Calculated properties

half-Heusler ErNiSb, -2.25% biaxial strain in the (001) plane / PET-OMat-S (machine-learned potential) / energy relative to the unstrained cell: 15.28 meV/atom / mean in-plane stress, positive in tension: -5.518 GPa
Ba2RuMnBi4 (I-4m2), +1% biaxial strain in the (001) plane / MACE-MPA-0 (machine-learned potential) / energy relative to the unstrained cell: 0.803 meV/atom / mean in-plane stress, positive in tension: 0.398 GPa
3C-GaP / PET-MAD-S 1.6 (machine-learned potential) / shear modulus (Hill average): 49.71 GPa / Young's modulus (Hill average): 123.0 GPa / energy relative to the wurtzite structure: -7.94 meV/atom / Poisson's ratio (Hill average): 0.237 / Vickers hardness (empirical estimate): 7.506 GPa / longitudinal speed of sound in a polycrystal: 5.909 km/s [measured: shear modulus 55.3 GPa (isotropic average of measured elastic constants), Young's modulus 140 GPa, Poisson's ratio 0.31 (single crystal), Knoop hardness 8.34 GPa, longitudinal speed of sound 6.32 km/s (298 K)]
trigonal ordered Hf0.25Zr0.75N (#164), at 12 GPa / revPBE / density of states within about 0.4 eV of the Fermi level: 0.249 states/eV per atom
WMoSe2Te2 (Pm), -2% uniaxial strain along [100] / rev-vdW-DF2 / volume: 23 Å³ per atom
TlI, 2D sheet / SevenNet-0 (machine-learned potential) (remark: without LO-TO splitting) / top optical phonon: 76 cm⁻¹
trigonal MoCrS2Se2 (#156), +2.4% biaxial strain in the (0001) plane / rev-vdW-DF2 / volume: 19 Å³ per atom
orthorhombic CaI2 (#58), -0.8% uniaxial strain along [010] / HSE06@PBE / calculated band gap: 4.6 eV [measured: unstrained CaI2 (P-3m1): band gap 6.0 eV]
CdTeMoO6, sheet / r2SCAN meta-GGA / lattice constant a: 5.278 Å / mean distance to the nearest neighbour: 1.864 Å / height between the outermost atoms: 7.824 Å / shortest distance from O to its first shell of neighbours: 1.709 Å / longest distance from O to its first shell of neighbours: 1.888 Å
alpha-Si3N4, +1.6% uniaxial strain along [0001] / DFT (PBEsol) / mean electron mass: 0.72 electron masses [measured: Si3N4 (amorphous): electron mass 0.5 m_e (film, approximate value)]
cubic Be4ReGa (#216), +3% uniaxial strain along [111] / DFT (PBEsol) (remark: doubtful) / energy relative to the unstrained cell: 1.596 meV/atom
1T-HfS2, +3% biaxial strain in the (0001) plane / GW (G0W0 from LDA) / calculated smallest direct gap: 2.832 eV
Mg4ZrSnO8 (P2/m), +4.5% biaxial strain in the (001) plane / rigid-ion Morse (force field) / energy relative to the unstrained cell: 22.33 meV/atom / mean in-plane stress, positive in tension: 5.150 GPa
orthorhombic ordered GaAs0.75Sb0.25 (#38) / r2SCAN meta-GGA / calculated smallest direct gap: 0.185 eV [measured: GaAs0.75Sb0.25 (alloy, F-43m): band gap 1.08 eV (film, 300 K, photoemission)]
Si3Ge3N8 (Pm), +1.5% shear strain between [100] and [010] / DFT (PBE) / mean distance to the nearest neighbour: 1.771 Å / shortest distance from Ge to its first shell of neighbours: 1.823 Å / longest distance from Ge to its first shell of neighbours: 1.870 Å
chalcopyrite MgSnAs2 (#122) / MACE-MPA-0 (machine-learned potential) / shear modulus (Hill average): 16.21 GPa / Young's modulus (Hill average): 44.12 GPa / elastic constant C11: 68.63 GPa / elastic constant C12: 47.59 GPa / elastic constant C13: 45.81 GPa / elastic constant C33: 62.90 GPa